Simulation summary

Formula & Symmetry & Case & Functional & Remark & net magnetization [μB/atom] & observed \\
\hline
CrRh3 & Pm-3m & +1.2% uniaxial strain along [111] & MN15-L & doubtful & 0.5 & - \\
SrCaNi$_2$O$_4$ & I4/mmm, #139 & - & PBEsol & - & 0.1 & - \\
elpasolite Cs$_2$KCrF$_6$ & - & - & LDA (VWN) & - & 0.3 & - \\
Mn$_2$Co$_3$Sn & P$\bar{3}$m1, #164 & - & HSE06 & - & 1.9 & - \\
CsCrSb$_2$S$_7$ & C2, #5 & - & PBEsol & - & 0.3 & - \\
CoPd$_5$ & Cmmm, #65 & - & r2SCAN & - & 0.6 & - \\
UAs2 & P4/nmm & - & rVV10 & - & 0.5 & - \\
V$_8$CrFe$_3$ & C2/m, #12 & on the lattice of V8CrW3 & r2SCAN & doubtful: the cells may be in different spin or electronic states, so their differences needn't come from the stated change & 0.1 & - \\
C14H16Cu2N8S4 & P-1 & at 1 GPa & rVV10 & - & 0.0 & - \\
Mn$_2$FeGa & P4/mmm, #123 & - & rMS-RPBEl & - & 1.8 & Mn2FeGa (tetragonal Heusler (D0_22-type), I4/mmm): saturation moment per atom = 0.1775 μB (5 K, magnetometry) \\
LaErLi$_2$Si$_2$ & P$\bar{3}$m1, #164 & - & PBEsol & - & 0.5 & - \\
Mg2ZrMnN4 & P2/m & on the lattice of Mg2ZrTiN4 & HSE06 & - & 0.4 & - \\
CuMn$_2$InS$_4$ & I$\bar{4}$2m, #121 & - & r2SCAN & - & 0.0 & - \\
Sc3Fe2RuSi3 & Amm2 & -3.6% biaxial strain in the (001) plane & PBEsol & - & 0.0 & - \\
CsUTiTe$_5$ & Pmma, #51 & +2.4% biaxial strain in the (001) plane & HSE06 & - & 0.3 & - \\
Na$_3$Mn$_2$BiO$_6$ & C2/m, #12 & at 5 GPa & r2SCAN-L & - & 0.0 & - \\
CoPtCu$_3$Al$_3$ & P4mm, #99 & on the lattice of CoPtNi3Al3 & MS2 & - & 0.1 & - \\
Ti$_3$VS$_6$Se$_2$ & P3m1, #156 & on the lattice of W3VS6Se2 & r2SCAN & - & 0.1 & - \\
L12 Fe3Pt & Pm-3m & - & LDA & - & 2.0 & saturation moment per atom = 2.2 μB (Cu3Au (L1_2) type, ordered, extrapolated to 0 K, magnetization) \\
MnNi$_2$Zn & R$\bar{3}$m, #166 & - & r2SCAN & not the ground state & 0.0 & - \\
DyCuPb & F-43m & - & HSE06 & - & 1.7 & - \\
Mn$_6$Si$_3$Ge & R3m, #160 & at 12 GPa & SOGGA & - & 0.6 & - \\
manganese aluminium boride MAB phase & - & +1.2% biaxial strain in the (100) plane & PBEsol & - & 0.2 & - \\
sodium chromium oxide (NaCrO$_2$) & C2/m, #12 & - & SCAN+rVV10 & - & 0.0 & - \\